Calculated properties

formula; symmetry; case; experiment; method; remark; result
ordered MgS0.75Te0.25(11-20) surface; P3m1; 4.2 Å film; -; DFT (PBEsol); -; "mean nearest-neighbour (NN) spacing 2.444 Å; vertical distance between the film's topmost and bottommost nuclei 2.939 Å; minimum atomic pair distance r_min 2.329 Å"
PtCu5(10-10) surface; P-3m1; 9.0 Å film; -; DFT-LDA; doubtful: it includes the strain energy of another functional's geometry; surface energy σ 1.98 J/m²
wurtzite cadmium monoxide; -; -; CdO (Fm-3m): volume = 12.94 Å³/atom (diffraction); r2SCAN meta-GGA; -; V/N 16.2 Å³/atom
4H diamond (carbon); P63/mmc; (0001) facet, 4.1 Å film, hydrogen-capped; -; HSEsol; -; IP 4.73 eV